Calculated properties

Q: What does r2SCAN give for Li₃LuP₂ (space group P3̄m1)?
A: The calculated band gap is 0.52 eV.

Task: estimate the a learned potential, at 300 K with vibrations, on a structure that the potential relaxed and DFT didn't result for Sm2MoSiO8 (space group I-4m2).
Answer: volume at 300 K with vibrations by a learned potential 13.87 Å³ per atom

Q: What does r2SCAN give for YAuSb (space group P6₃/mmc)?
A: The formation energy is -1.00 eV/atom.

Q: What does r²SCAN+rVV10 give for NaB₃O₅ (space group Pccn) (without spin polarization)?
A: The volume is 9.5 Å³/atom.
In the lab, NaB3O5 (P21/c) shows a volume of 11.12 Å³/atom (diffraction).

Task: estimate the r2SCAN result for Sc₂Ir₅AlB₂ (space group P4/mbm).
Answer: net magnetic moment 0.00 μB/atom

Q: What does r²SCAN+rVV10 give for SmBiS (space group P4/nmm)?
A: The density is 7.69 g/cm³, the energy above competing phases is 139 meV/atom and the states at Fermi level is 0.38 per eV per atom.

Task: estimate the PBE result for Heusler Ni2NbGa (space group Fm-3m).
Answer: shear modulus 40 GPa and Young's modulus 112 GPa

Q: What does HSE06 give for NiSi₃P₄ (space group I4̄2m)?
A: The calculated least direct gap is 1.00 eV.